First-principles data

tetragonal Co3TiSe4 in P-4, tetragonal by r²SCAN+rVV10 -> largest atom-resolved magnetic moment 2.15 μB, spontaneous magnetization 0.00 T
triclinic CaMn4Si5O15 in P-1, triclinic by r²SCAN+U (remark: the magnetic order is undecided) -> largest atom-resolved magnetic moment 4.25 μB, spontaneous magnetization 0.00 T, ferromagnetic stabilization energy relative to the lowest competing magnetic order -4 meV per magnetic atom
Zr3Co4Sn in I4/mmm by r²SCAN -> largest atom-resolved magnetic moment 1.40 μB, spontaneous magnetization 0.36 T, abs((N_↑ − N_↓)/(N_↑ + N_↓)) at EF 100 %, ferromagnetic stabilization energy relative to the lowest competing magnetic order 59.2 meV per magnetic atom
monoclinic Zn2Mn2TeO8 in C2/m, monoclinic by r²SCAN -> largest atom-resolved magnetic moment 3.24 μB, spontaneous magnetization 0.00 T, ferromagnetic stabilization energy relative to the lowest competing magnetic order -4 meV per magnetic atom
Ba2Mn3Sb2O2 in I4/mmm by r²SCAN+rVV10 -> largest atom-resolved magnetic moment 4.07 μB, spontaneous magnetization 0.00 T, abs((N_↑ − N_↓)/(N_↑ + N_↓)) at EF 0.0 %, ferromagnetic stabilization energy relative to the lowest competing magnetic order -242 meV per magnetic atom [observed: ordered moment = 3.617 μB (tetragonal layered 2322-type, single crystal, for Mn, 6 K, single-crystal neutron diffraction)]
cubic Cu3Fe4ScO12 in Im-3, cubic by r²SCAN+U -> largest atom-resolved magnetic moment 3.89 μB, spontaneous magnetization 0.00 T, ferromagnetic stabilization energy relative to the lowest competing magnetic order -199.6 meV per magnetic atom
triclinic RaMn2OsO6 in P1, triclinic by r²SCAN -> largest atom-resolved magnetic moment 3.29 μB, spontaneous magnetization 0.00 T
orthorhombic KNi2MnCrF12 in Pmm2, orthorhombic by r²SCAN+U -> largest atom-resolved magnetic moment 2.58 μB, spontaneous magnetization 0.50 T, ferromagnetic stabilization energy relative to the lowest competing magnetic order 8 meV per magnetic atom
orthorhombic Gd3Ru2Ge3 in Cmcm, orthorhombic by r²SCAN (remark: the magnetic order is undecided) -> largest atom-resolved magnetic moment 7.11 μB, spontaneous magnetization 1.52 T, abs((N_↑ − N_↓)/(N_↑ + N_↓)) at EF 6 %, ferromagnetic stabilization energy relative to the lowest competing magnetic order -4 meV per magnetic atom
tetragonal Sr11Re4O24 in I41/a, tetragonal by r²SCAN (remark: the magnetic order is undecided) -> largest atom-resolved magnetic moment 0.39 μB, spontaneous magnetization 0.04 T
Fe3Cl8 in P-3 by r²SCAN+U+rVV10 -> largest atom-resolved magnetic moment 3.84 μB, spontaneous magnetization 0.24 T, ferromagnetic stabilization energy relative to the lowest competing magnetic order -63 meV per magnetic atom
orthorhombic CsNiPdF5 in Imma, orthorhombic by r²SCAN+U -> largest atom-resolved magnetic moment 1.74 μB, spontaneous magnetization 0.00 T, ferromagnetic stabilization energy relative to the lowest competing magnetic order -7 meV per magnetic atom
tetragonal Mn2PtO6 in P42/mnm, tetragonal by r²SCAN+U -> largest atom-resolved magnetic moment 2.53 μB, spontaneous magnetization 0.00 T, ferromagnetic stabilization energy relative to the lowest competing magnetic order -40 meV per magnetic atom
monoclinic Na2Ca2Cu5O10 in C2/m, monoclinic by r²SCAN -> largest atom-resolved magnetic moment 0.18 μB, spontaneous magnetization 0.05 T, abs((N_↑ − N_↓)/(N_↑ + N_↓)) at EF 78 %, ferromagnetic stabilization energy relative to the lowest competing magnetic order 6 meV per magnetic atom
orthorhombic NaFeO2 in Pna21, orthorhombic by r²SCAN -> largest atom-resolved magnetic moment 3.53 μB, spontaneous magnetization 0.00 T, ferromagnetic stabilization energy relative to the lowest competing magnetic order -411 meV per magnetic atom [observed: ordered moment = 4.2 μB (β, for Fe, 290 K); NaFeO2 (R-3m): saturation moment per atom = 1.25 μB (in a saturating field, pulsed-field magnetization to 25 T)]
tetragonal KSrMn3As3 in P4/nmm, tetragonal by r²SCAN -> largest atom-resolved magnetic moment 3.94 μB, spontaneous magnetization 0.00 T, ferromagnetic stabilization energy relative to the lowest competing magnetic order -428 meV per magnetic atom
Co6Ni in R-3 by r²SCAN -> largest atom-resolved magnetic moment 1.95 μB, spontaneous magnetization 1.81 T, abs((N_↑ − N_↓)/(N_↑ + N_↓)) at EF 71 %, ferromagnetic stabilization energy relative to the lowest competing magnetic order 213 meV per magnetic atom
rhombohedral NaLa2FeO6 in R-3, rhombohedral by r²SCAN+U -> largest atom-resolved magnetic moment 2.68 μB, spontaneous magnetization 0.00 T, ferromagnetic stabilization energy relative to the lowest competing magnetic order -4 meV per magnetic atom
Li2MgMnF6 in R3 by r²SCAN+U (remark: the magnetic order is undecided) -> largest atom-resolved magnetic moment 4.23 μB, spontaneous magnetization 0.56 T, ferromagnetic stabilization energy relative to the lowest competing magnetic order 0.0 meV per magnetic atom
monoclinic SrCa3MnO5 in Cm, monoclinic by r²SCAN+U (remark: the magnetic order is undecided) -> largest atom-resolved magnetic moment 4.30 μB, spontaneous magnetization 0.42 T, ferromagnetic stabilization energy relative to the lowest competing magnetic order 0.0 meV per magnetic atom
rhombohedral Cr2V3Se6 in R3, rhombohedral by r²SCAN -> largest atom-resolved magnetic moment 3.09 μB, spontaneous magnetization 0.50 T, ferromagnetic stabilization energy relative to the lowest competing magnetic order -73.8 meV per magnetic atom
Sr3Fe2O5Cl2 in I4/mmm by r²SCAN+rVV10 -> largest atom-resolved magnetic moment 3.59 μB, spontaneous magnetization 0.00 T [observed: ordered moment = 4.4 μB (for Fe, at a low temperature, by neutron diffraction, on a powder)]
monoclinic Na2GdI5 in C2/m, monoclinic by r²SCAN+rVV10 -> largest atom-resolved magnetic moment 7.00 μB, spontaneous magnetization 0.00 T, ferromagnetic stabilization energy relative to the lowest competing magnetic order -1 meV per magnetic atom
Co7Ni3Ga4 in R3 by r²SCAN -> largest atom-resolved magnetic moment 1.41 μB, spontaneous magnetization 0.73 T, abs((N_↑ − N_↓)/(N_↑ + N_↓)) at EF 48 %, ferromagnetic stabilization energy relative to the lowest competing magnetic order 11 meV per magnetic atom
hexagonal EuGaSi in P63/mmc, hexagonal by r²SCAN -> largest atom-resolved magnetic moment 6.80 μB, spontaneous magnetization 0.00 T, abs((N_↑ − N_↓)/(N_↑ + N_↓)) at EF 0.0 %, ferromagnetic stabilization energy relative to the lowest competing magnetic order -9 meV per magnetic atom
Y2Fe12Co5 in R-3m by r²SCAN -> largest atom-resolved magnetic moment 2.86 μB, spontaneous magnetization 1.80 T, abs((N_↑ − N_↓)/(N_↑ + N_↓)) at EF 58 %, ferromagnetic stabilization energy relative to the lowest competing magnetic order 113 meV per magnetic atom
NpPd2Ge2 in I4/mmm by r²SCAN -> largest atom-resolved magnetic moment 3.84 μB, spontaneous magnetization 0.00 T, abs((N_↑ − N_↓)/(N_↑ + N_↓)) at EF 0.0 %, ferromagnetic stabilization energy relative to the lowest competing magnetic order -18 meV per magnetic atom
trigonal Ba3MnRu2O9 in P-3m1, trigonal by r²SCAN+U -> largest atom-resolved magnetic moment 4.10 μB, spontaneous magnetization 0.00 T
orthorhombic Ni3Pt in Pnma, orthorhombic by r²SCAN -> largest atom-resolved magnetic moment 0.92 μB, spontaneous magnetization 0.64 T, abs((N_↑ − N_↓)/(N_↑ + N_↓)) at EF 57 %, ferromagnetic stabilization energy relative to the lowest competing magnetic order 80 meV per magnetic atom [observed: Ni0.75Pt0.25 (alloy): saturation moment per atom = 0.44 μB]
monoclinic CuNi3MnO5 in Cm, monoclinic by r²SCAN+U -> largest atom-resolved magnetic moment 4.20 μB, spontaneous magnetization 0.72 T, ferromagnetic stabilization energy relative to the lowest competing magnetic order -35 meV per magnetic atom
rhombohedral FeO2H in R-3m, rhombohedral by r²SCAN -> largest atom-resolved magnetic moment 3.92 μB, spontaneous magnetization 0.00 T, ferromagnetic stabilization energy relative to the lowest competing magnetic order -51.9 meV per magnetic atom [observed: FeO2H (α (goethite), Pnma): ordered moment = 4 μB (for Fe); FeO2H (goethite, Pnma): saturation magnetisation = 0.0025 T (weak moment from uncompensated spins at vacancies)]
Mn2NiBe in P4mm by r²SCAN+rVV10 (remark: the magnetic order is undecided) -> largest atom-resolved magnetic moment 3.52 μB, spontaneous magnetization 0.25 T, abs((N_↑ − N_↓)/(N_↑ + N_↓)) at EF 28 %